When Nb2LiNaO6 (space group R3) (biaxial ε∥ = +1%, (0001) plane) is calculated with DFT (PBE), the lattice constant a is 5.447 Å, the lattice constant c is 13.94 Å, the density is 4.336 g/cm³, the mean distance to the nearest neighbour is 1.963 Å, the shortest distance from Li to its first shell of neighbours is 2.173 Å and the longest distance from Li to its first shell of neighbours is 2.338 Å.
We ran DFT (PBEsol) on CoNi6Cu (space group P4/mmm) (+0.8% uniaxial strain along [001]) and found that its lattice constant a is 3.464 Å, its lattice constant c is 7.003 Å, its density is 9.379 g/cm³, its mean distance to the nearest neighbour is 2.444 Å, its shortest distance from Cu to its first shell of neighbours is 2.449 Å and its longest distance from Cu to its first shell of neighbours is 2.484 Å.
When MoCoMn2O6 (space group R3) is calculated with PBE+U, the lattice constant a is 5.323 Å and the lattice constant c is 14.03 Å.
We ran DFT (PBEsol) on GaAgOS (space group Pmm2) (biaxial ε∥ = -2.4%, (010) plane) and found that its lattice constant a is 3.191 Å, its lattice constant b is 3.727 Å, its lattice constant c is 5.542 Å, its density is 5.684 g/cm³, its mean distance to the nearest neighbour is 2.082 Å and its shortest distance from S to its first shell of neighbours is 2.270 Å.
When Si3Ge5 (space group Pm) (biaxial ε∥ = -1%, (010) plane) is calculated with DFT (PBEsol), the lattice constant a is 6.751 Å, the lattice constant b is 3.969 Å, the lattice constant c is 12.81 Å, the density is 4.329 g/cm³, the mean distance to the nearest neighbour is 2.386 Å and the shortest distance from Si to its first shell of neighbours is 2.341 Å.
We ran DFT (PBE) on tetragonal TiBaO3 (biaxial ε∥ = +1%, (110) plane) and found that its lattice constant a is 4.007 Å, its lattice constant c is 4.270 Å, its density is 5.649 g/cm³, its mean distance to the nearest neighbour is 2.094 Å, its shortest distance from Ba to its first shell of neighbours is 2.824 Å and its longest distance from Ba to its first shell of neighbours is 3.032 Å. Measurements on unstrained TiBaO3 (ferroelectric tetragonal perovskite, P4mm) find a = 3.992, c = 4.036 Å (300 K). Measurements on unstrained TiBaO3 (tetragonal, P4mm) find a density of 6.01 g/cm³ (single crystal).
We ran DFT (PBE) on In2PAs (space group R3m) and found that its lattice constant a is 4.293 Å, its lattice constant c is 21.05 Å, its density is 4.976 g/cm³ and its mean distance to the nearest neighbour is 2.607 Å.
When hexagonal GeSb4Te7 (space group P-3m1) (+0.5% uniaxial strain along [0001]) is calculated with rev-vdW-DF2, the lattice constant a is 4.304 Å, the lattice constant c is 23.74 Å, the density is 6.333 g/cm³, the mean distance to the nearest neighbour is 3.033 Å, the shortest distance from Sb to its first shell of neighbours is 3.023 Å and the longest distance from Sb to its first shell of neighbours is 3.196 Å. When unstrained GeSb4Te7 (trigonal, P-3m1) is measured, a = 4.25, c = 23.852 Å and the density is 6.503 g/cm³ (calculated from lattice parameters).
We ran DFT (PBE) on Cr2NbHf2C5 (space group R3m) (spin polarisation off) and found that its lattice constant a is 3.160 Å, its lattice constant c is 36.71 Å, its density is 9.632 g/cm³ and its mean distance to the nearest neighbour is 2.176 Å.
When CoFeB (space group Amm2) is calculated with DFT (PBE), the lattice constant a is 7.097 Å, the lattice constant b is 4.224 Å, the lattice constant c is 7.082 Å, the density is 7.859 g/cm³, the mean distance to the nearest neighbour is 2.093 Å and the shortest distance from Fe to its first shell of neighbours is 2.146 Å.
We ran PBE+U on Rb3Mn2O2F7 (space group C2/c) and found that its lattice constant a is 6.120 Å, its lattice constant b is 10.46 Å, its lattice constant c is 15.06 Å and its β of the conventional cell is 91.80 °.
We ran DFT (PBEsol) on Pb2SbVO6 (space group Amm2) (uniaxial strain ∥ [010]: +1%) and found that its lattice constant a is 8.041 Å, its lattice constant b is 5.683 Å, its lattice constant c is 5.671 Å, its density is 8.756 g/cm³, its mean distance to the nearest neighbour is 2.062 Å and its shortest distance from O to its first shell of neighbours is 1.928 Å.